DFT results

At the GGA-PBEsol level, InGaAlN3 [P3m1] shows an average volume per atom of 12.4 Å³/atom.
Experiment gives Fe (Fm-3m) a Young's modulus of 120 GPa (austenite (fcc), 1185 K, dynamic technique), a C11 of 154 GPa (γ (fcc), single crystal, 1428 K, adiabatic, approximate), a C12 of 122 GPa (γ (fcc), single crystal, 1428 K, adiabatic, approximate) and a C44 of 77 GPa (fcc, 1428 K). Experiment gives Fe (Im-3m) a shear modulus of 78 GPa (polycrystal, 300 K). Experiment gives Fe (α, bcc, Im-3m) a Poisson's ratio of 0.28. According to PET-OMat-S (machine-learned potential), fcc iron [Fm-3m] (remark: not the ground state) has a Hill shear modulus of 99.36 GPa, a VRH Young's modulus of 227.0 GPa, an elastic tensor component C11 of 165.3 GPa, an elastic tensor component C12 of 76.02 GPa, an elastic tensor component C44 of 168.4 GPa and a Hill-averaged Poisson ratio of 0.142.
At the SCAN level, Y2Sc2GaN5 [C2/m] (lattice fixed to that of Y2Sc2InN5) shows a reciprocal of the direction-averaged inverse hole effective mass of 0.470 m₀.
According to Buckingham (force field), rutile TiO2 [P42/mnm] (+0.75% biaxial strain in the (001) plane) has a lowest zone-center optical phonon frequency (negative if imaginary) of 155.8 1/cm.
At the GGA-PBEsol level, Rh3PtNi2Al6 [P4mm] (-2.25% biaxial strain in the (001) plane) shows a DOS near E_F (about ±0.4 eV) of 0.362 states/eV per atom, an E_strained − E_unstrained of 4.918 meV atom⁻¹ and a mean in-plane stress σ_∥ (positive = tensile) of -2.992 GPa.
Experiment gives Mg0.5Zn0.5O (alloy) a band gap of 4.5 eV (film, metastable solid solution). At the PBE0@PBE level, MgZnO2 [C2/c] shows a calculated band gap E_g of 4.54 eV.
According to SCC-DFTB (tight binding), hcp silver [P63/mmc] ([0001] axis strained uniaxially by -1%) has a DOS near E_F (about ±0.2 eV) of 0.353 states/eV per atom, a mean Fermi velocity ⟨v_F⟩ of 10.69 10⁵ m/s, an E_strained − E_unstrained of 0.439 meV atom⁻¹ and a uniaxial normal stress (compression negative) of -0.856 GPa.
According to GGA-PBE, AuCu [P63/mmc] has a DOS near E_F (about ±0.2 eV) of 0.265 states/eV per atom.
According to HSE06@PBE, SiGe3S8 [C2] has a calculated band gap E_g of 2.60 eV.
At the r2SCAN+rVV10 level, hafnium ditelluride [P-3m1] shows a ΔE_f of -0.98 eV/atom.
According to PW91, TiMoN2 [P-3m1] (under 15 GPa) has an average volume per atom of 9.5 Å³/atom.
As measured, SiO2 (P42/mnm) at ambient pressure has a volume of 7.77 Å³/atom (300 K, diffraction). According to CHGNet 0.3.0 (machine-learned potential), stishovite (silica) [P42/mnm] (under 9 GPa) has an average volume per atom of 7.7 Å³/atom.
According to GGA-PBE, a sheet of ScTeCl has a VBM depth below vacuum of 6.96 eV.
At the LDA level, fluorite-type cobalt disilicide shows a lowest zone-center optical phonon frequency (negative if imaginary) of 342.3 1/cm.
According to GGA-PBE, CuAu-I GaAlAs2 ((001) biaxial strain, ε = -1.5%) has an average volume per atom of 23.3 Å³/atom.
At the rigid-ion Morse (force field) level, Mg3Ti2O7 [Cmc21] (-1.2% biaxial strain in the (001) plane) shows an E_strained − E_unstrained of 2.980 meV atom⁻¹ and a mean in-plane stress σ_∥ (positive = tensile) of -3.942 GPa.